Crystal & Space group & System & Theory & Remark & Result & measured \\
\hline
Ti2Al & Immm & - & r2SCAN & - & total EPC strength λ 0.192; electronic mean free path at T = 300 K 8.892 nm & - \\
ordered Cs$_{0.5}$Rb$_{0.5}$Li$_{2}$Bi & Pmm2 & - & TASK & - & electron effective mass m* 0.26 m_e & - \\
Al$_{5}$Pt & P$\bar{3}$m1 & - & r2SCAN & without LO-TO splitting & highest Γ-point phonon frequency 363 cm-1 & - \\
half-Heusler MgLiSb & F$\bar{4}$3m & - & PBEsol & - & mass density 3.524 g cm⁻³; mean nearest-neighbor separation 2.861 angstrom; lattice parameter a 6.607 angstrom; average Sb-site bond length (8 nearest neighbors) 2.861 angstrom & a = 6.61 Å \\
rock-salt SrO & Fm-3m & - & MACE-MPA-0 (machine-learned potential) & - & enthalpy of formation -2.9 eV per atom & formation enthalpy -592 kJ/mol (298 K, Kubaschewski thermochemical tables) \\
TlKRb$_{2}$I$_{4}$ & P2/m & [100] axis strained uniaxially by -2.4% & rev-vdW-DF2 & - & calculated energy band gap 3.3 eV & - \\
L10 FeNi & - & +1% equibiaxial strain in (110) & SevenNet-l3i5 (machine-learned potential) & without LO-TO splitting & highest Γ-point phonon frequency 229 cm-1 & - \\
Lu2ZrN3 & P-3m1 & - & BLYP & - & density of electronic states g(E) within roughly 0.2 eV on either side of the Fermi level 0.187 states/eV per atom & - \\
strontium trisulfide & Aea2 & - & HSE06 & - & calculated energy band gap 2.2 eV & - \\
BiGa$_{2}$Sr & P4/mmm & - & PET-MAD-S 1.6 (machine-learned potential) & - & V/N 26 A^3/atom & - \\
SnGeBi$_{2}$S$_{5}$ & R3m & - & r²SCAN+rVV10 & - & enthalpy of formation -0.4 eV per atom & - \\
GaIn$_{4}$Sb$_{3}$Te$_{3}$ & Pmm2 & - & PET-OMat-S (machine-learned potential) & - & bulk modulus 24 GPa & - \\
NbPt & Pmma & +1.6% uniaxial strain along [001], other dimensions held & SevenNet-0 (machine-learned potential) & without LO-TO splitting & highest Γ-point phonon frequency 178 cm-1 & - \\
ordered Mg$_{0.5}$Hg$_{0.25}$Zn$_{0.25}$Se & P$\bar{4}$m2 & - & BEEF-vdW & - & C13 37.31 GPa; C33 56.83 GPa; C44 21.93 GPa; Poisson's ratio (Hill) 0.335; aggregate compressional wave velocity V$_{P}$ 3.713 km s⁻¹; v$_{t}$ (polycrystal) 1.850 km s⁻¹ & - \\
Cd$_{3}$STe$_{2}$ & P$\bar{3}$m1 & lattice fixed to that of Ca$_{3}$STe$_{2}$ & HISS & - & calculated energy band gap 0.0 eV & - \\
AuAgBaSe$_{2}$ & Cmme & - & PET-OMAD-S (machine-learned potential) & - & wavenumber of the lowest-lying optical phonon at the Brillouin zone centre (negative if imaginary) 11.29 cm-1 & - \\